{"formula": "Se3TeW2", "sg": "P3m1, No. 156", "case": "substitutional P on the Te site (P_Te), with 25% phosphorus", "xc": "HSE06", "remark": "doubtful", "total spin magnetic moment of the cell [μ_B]": 0.500, "maximum local spin moment [μ_B]": 0.105}
{"formula": "N3Nb2Ta", "sg": "P-6m2, No. 187", "case": "at a (0001) biaxial strain of +1.5%", "xc": "r2SCAN", "density of states within about 0.4 eV of the Fermi energy [states/eV per atom]": 0.115}
{"formula": "F6NbZr", "sg": "Fm-3m, No. 225", "xc": "PBE", "remark": "doubtful", "density of states within about 0.4 eV of the Fermi energy [states/eV per atom]": 0.835}
{"formula": "MnSb", "sg": "P63/mmc", "case": "(11-20) surface, 8.0 Å film", "xc": "rev-vdW-DF2", "density of states within about 0.4 eV of the Fermi energy [states/eV per atom]": 0.783, "spin polarization near EF [%]": -23.75, "maximum local spin moment [μ_B]": 3.325}
{"formula": "rock-salt CdO(001) slab", "case": "4.8 Å thick layer", "xc": "PBEsol", "density of states within about 0.2 eV of the Fermi energy [states/eV per atom]": 0.075}
{"formula": "HfN2Ti", "sg": "P4/mmm, No. 123", "case": "substitutional C on the N site (C_N) (next to 4 Hf and 2 Ti), site fraction 1/16", "xc": "PBE", "length of lattice vector a [Å]": 3.134, "unit-cell edge length c [Å]": 4.416, "mean dopant-site bond length (CN = 6) [Å]": 2.191, "ΔV_atom/V_atom [%]": 0.469}
{"formula": "GaInO3", "sg": "R32, No. 155", "case": "substitutional Pb on the Ga site (Pb_Ga), site fraction 1/8", "xc": "MACE-MPA-0+D3(BJ) (machine-learned potential)", "ΔE_sub [eV]": 2.88}
{"formula": "HfPdSi(010) slab", "sg": "Pnma, No. 62", "case": "9.7 Å thick layer", "xc": "SCAN", "work function φ [eV]": 4.51}
{"formula": "NbSnS3Se", "sg": "Cm", "xc": "rVV10", "atomic volume [Å3/atom]": 23.9}
{"formula": "Al2CS", "sg": "R3m, No. 160", "case": "neutral Al vacancy (V_Al) (4-fold site), 28-atom supercell, -2% in-plane biaxial strain, (0001)-oriented in the ordered crystal's frame", "xc": "PBE", "remark": "doubtful: the moment doesn't fit the electron count, so bands are partly filled on this k-mesh", "total spin magnetic moment of the cell [μ_B]": 1.164, "maximum local spin moment [μ_B]": 0.492}
{"formula": "OsP8Ru3", "sg": "C2/m, No. 12", "xc": "PBEsol", "polycrystalline longitudinal elastic wave velocity vl [km/s]": 7.619, "polycrystalline transverse sound velocity [km/s]": 4.607, "Debye temperature ΘD from the average sound velocity [K]": 623.8}
{"formula": "Al2LaO6Y", "sg": "R32, No. 155", "case": "neutral Al vacancy (V_Al), 40-atom supercell", "xc": "PBE", "calculated largest gap near EF [eV]": 4.461, "calculated E_LUMO − E_HOMO [eV]": 0.067}
{"formula": "zincblende MgTe", "xc": "PBE", "static dielectric constant": 8.0, "lab value": "MgTe (β, wurtzite, P63mc): static permittivity 6.1"}
{"formula": "O4SiSn", "sg": "Cmmm, No. 65", "case": "neutral O vacancy (V_O) (3-fold site), 24-atom supercell at +0.8% (001) epitaxial strain, {001} in tetragonal indexing", "xc": "PBEsol", "mean radial shift ⟨Δr⟩ of the defect's first neighbours (negative if inward) [Å]": -0.104, "maximum change in position of a host atom [Å]": 0.228}
{"formula": "SSeZn2", "sg": "P-4m2, No. 115", "case": "substitutional P on the S site (P_S), site fraction 1/8", "xc": "PBE", "remark": "doubtful", "ΔE_sub [eV]": 2.09}
{"formula": "As3In5P2", "sg": "Imm2, No. 44", "case": "neutral O at an interstitial site (O_i), 30-atom supercell", "xc": "HSE06", "calculated largest gap near EF [eV]": 0.510, "calculated E_LUMO − E_HOMO [eV]": 0.510, "lab value": "As3In5P2 (alloy, F-43m): band gap 0.79 eV (film, 77 K, photoluminescence)"}